Calculated properties

formula & space group & measured & functional & bulk modulus [GPa] \\
\hline
SnGaCuS4 & Imma & - & r²SCAN+rVV10 & 89 \\
GaCu3Te4 & Pmn2_1 & - & r²SCAN+rVV10 & 61 \\
Fe2CaSi2 & I4/mmm & - & r2SCAN & 93 \\
MnRb2O4 & Pnma & - & r²SCAN+U & 29 \\
CaBi2O7B2 & P6_3/m & - & r²SCAN+rVV10 & 88 \\
α-Mg2SiO4 & - & bulk modulus = 129 GPa (olivine, adiabatic) & r²SCAN+U & 132 \\
Ir2Mg & P6_3/mmc & - & PBEsol & 217 \\
In4Pd2Mg5 & P2_1/c & - & r2SCAN & 63 \\
AgCuHgSiS4 & Pc & - & r2SCAN & 70 \\
BiSc3B4O12 & R32 & - & r2SCAN & 162 \\
Te2O5 & P2_1 & - & r2SCAN & 53 \\
Sn2AuRh & P-3m1 & - & r2SCAN & 119 \\
ZrV2O4 & Cmmm & - & r²SCAN+U & 110 \\
MgLi2Si & P-43m & - & r2SCAN & 47 \\
Sn3Ba2O8 & C2/m & - & r2SCAN & 106 \\
CdSb-type ZnAs & - & - & r2SCAN & 73 \\
Sr2FeMoO6 & Fm-3m & - & r2SCAN & 171 \\
Ta3SiN2 & P6_3/mmc & - & r2SCAN & 275 \\
Zn2GeSe4 & I-42m & - & r2SCAN & 41 \\
In4Ac & Imma & - & r²SCAN+rVV10 & 54 \\
ordered MgTe0.5S0.5 & I-42d & - & r²SCAN+rVV10 & 49 \\
Cu2HgSiTe2Se2 & Fmm2 & - & r²SCAN+rVV10 & 61 \\
AlHg2AgS4 & I-4 & - & r²SCAN+rVV10 & 67 \\
Sc3OsC4 & Immm & - & r2SCAN & 203 \\
scheelite-type YVO4 & I41/a & bulk modulus = 138 GPa (powder, high-pressure XRD) & r²SCAN+rVV10 & 160 \\
CoMn3Si & P2_13 & - & r2SCAN & 131 \\
hexagonal HfB2 & - & bulk modulus = 222 GPa & r²SCAN+rVV10 & 260 \\
AlTi2Si3 & Amm2 & - & r²SCAN+rVV10 & 135 \\
Sc4As3S & Pm-3m & - & r2SCAN & 96 \\
orthorhombic CrB & - & bulk modulus = 269 GPa (powder, X-ray diffraction under hydrostatic compression) & r2SCAN & 284 \\
RbGe & I41/acd & - & r2SCAN & 16 \\
SbTeSe4 & P2/m & - & r²SCAN+rVV10 & 34 \\